AgCuIn (P3m1, #156) | r2SCAN+rVV10 | near-Fermi-level density of states (DOS, window half-width ≈ 0.2 eV): 0.299 states/eV per atom
Pd2Ge (P6_3/mmc, #194), using the Co2Ge cell parameters | PBE | nearest-neighbor distance averaged over all atoms: 2.374 Å | mean first-shell distance ⟨R⟩ for the Pd site: 2.569 Å
SrPb2Zr3O9 (Amm2, #38), using the CaPb2Zr3O9 cell parameters | mBJ | computed minimum vertical band gap: 4.458 eV
gamma′-NbCo3 | PBEsol | Fermi velocity averaged over the Fermi surface: 2.639 10⁵ m/s | VRH shear modulus G: 148.3 GPa | Hill-averaged Young's modulus: 374.4 GPa | elastic tensor component C11: 408.8 GPa | elastic tensor component C12: 189.7 GPa | elastic tensor component C44: 181.5 GPa
KO4I (F-43m, #216) | MACE-MPA-0 (machine-learned potential) (remark: without LO-TO splitting) | highest-frequency Γ mode without LO–TO splitting: 797 1/cm
ordered Ge0.5Si3Sn0.5C3 (R3m, #160), +1% [11-20] uniaxial strain | MACE-MPA-0 (machine-learned potential) | average volume per atom: 12.5 Å³/atom
Fe4Co3Pt (P4/mmm, #123), using the Fe4Co3Ni cell parameters | PBE | net magnetic moment μ: 2.09 Bohr magnetons per atom
ordered GeTe0.5S0.5 (P4/mmm, #123) | PET-OMAD-S (machine-learned potential) | average volume per atom: 22.7 Å³/atom
Pt3IrSi4 (Pm), +3% biaxial strain in the (001) plane | revPBE+SOC | computed bandgap energy: 0.00 eV
ordered Ba0.5Sr0.5HfO3 (P4/mmm, #123), +2% strain along the [001] axis, no transverse cell relaxation | PBEsol (remark: doubtful) | hole effective mass (harmonic mean over directions): 1.238 mₑ
Pb3Zr2TiO9 (Pm, #6) | LDA+U | computed minimum vertical band gap: 2.499 eV
bcc Ta, +0.8% [110] uniaxial strain | MS2 | near-Fermi-level density of states (DOS, window half-width ≈ 0.2 eV): 1.336 states/eV per atom | Fermi velocity averaged over the Fermi surface: 5.945 10⁵ m/s
MgAl (Fd-3m) | rSCAN | near-Fermi-level density of states (DOS, window half-width ≈ 0.4 eV): 0.441 states/eV per atom
Co2RuSi6 (P-3m1) | PET-OMat-S (machine-learned potential) | VRH shear modulus G: 52.93 GPa | Hill-averaged Young's modulus: 142.4 GPa | elastic tensor component C11: 211.9 GPa | elastic tensor component C12: 103.6 GPa | elastic tensor component C13: 131.5 GPa | elastic tensor component C33: 228.6 GPa
AlGe2TaO6 (Fm-3m, #225), under 2.5 GPa | LDA | average volume per atom: 10.9 Å³/atom
SnI4 (P-43m) | LDA (remark: without LO-TO splitting) | highest-frequency Γ mode without LO–TO splitting: 194 1/cm
CdMnSe2 (Pm, #6), +2% (100) biaxial strain | r²SCAN | a: 7.215 Å | lattice parameter b: 4.344 Å | c-axis length: 7.491 Å | volumetric mass density: 4.896 g cm⁻³ | nearest-neighbor distance averaged over all atoms: 2.580 Å | minimum first-shell distance around Cd: 2.646 Å
GeSi3C3Sn (P3m1), +3% biaxial strain in the (0001) plane | PBEsol | average volume per atom: 14.5 Å³/atom
InAl3NAs3 (Cm, #8), +3% (001) biaxial strain | PBEsol | average volume per atom: 20.5 Å³/atom
KCrSe2 (R-3m) | PBE | average volume per atom: 23.9 Å³/atom
HfO2 (P42/nmc) | HSE03 | computed minimum vertical band gap: 6.086 eV [measured: HfO2 (monoclinic, P21/c): smallest direct gap = 5.61 eV (powder, 300 K, diffuse reflectance)]
Ge2SbScSe5 (P3m1, #156) | rev-vdW-DF2 | volumetric mass density: 5.407 g cm⁻³ | nearest-neighbor distance averaged over all atoms: 2.745 Å | a: 3.961 Å | c-axis length: 15.98 Å | mean first-shell distance ⟨R⟩ for the Se site: 2.826 Å
Y2Al3BN6 (Cm, #8) | SevenNet-0 (machine-learned potential) | average volume per atom: 11.8 Å³/atom
CaAu5 (F-43m, #216), -3% (111) biaxial strain | PBEsol | near-Fermi-level density of states (DOS, window half-width ≈ 0.2 eV): 0.346 states/eV per atom | strain energy: 24.85 meV per atom | average in-plane stress (σ_xx + σ_yy)/2 (tensile > 0): -7.148 GPa
Pd4Au3Ag2In3 (P-3m1), at 3 GPa | SCAN | near-Fermi-level density of states (DOS, window half-width ≈ 0.4 eV): 0.319 states/eV per atom
ordered In0.75Al0.25P (Cm, #8), -0.8% [001] uniaxial strain | vdW-DF-cx | average volume per atom: 24.6 Å³/atom
Sr2NBr (R-3m) | PET-MAD-S 1.6 (machine-learned potential) | heat of formation: -1.59 eV atom⁻¹
GaBNP (P-6m2, #187), using the AlBNP cell parameters | PBE+D3(BJ) | nearest-neighbor distance averaged over all atoms: 1.825 Å | mean distance between the gallium site and the 3 closest atoms: 1.825 Å
GeSi4C5 (I-4m2) | GFN1-xTB (tight binding) | hole effective mass (harmonic mean over directions): 0.687 mₑ
TiTaC2 (P4/mmm, #123) | r²SCAN | elastic tensor component C13: 125.2 GPa | elastic tensor component C33: 671.0 GPa | elastic tensor component C44: 210.6 GPa | VRH Poisson's ratio: 0.200 | polycrystalline longitudinal sound velocity: 7.892 km/s | transverse sound velocity v_t of the polycrystalline aggregate: 4.833 km/s
Ta2Nb3MoC6 (P3m1, #156) | PET-OMat-S (machine-learned potential) (remark: without LO-TO splitting) | highest-frequency Γ mode without LO–TO splitting: 650 1/cm
ordered Ga0.5Al0.5Sb (P3m1, #156) | PBEsol | VRH shear modulus G: 29.33 GPa | Hill-averaged Young's modulus: 74.18 GPa | elastic tensor component C11: 95.72 GPa | elastic tensor component C12: 35.02 GPa | elastic tensor component C13: 24.77 GPa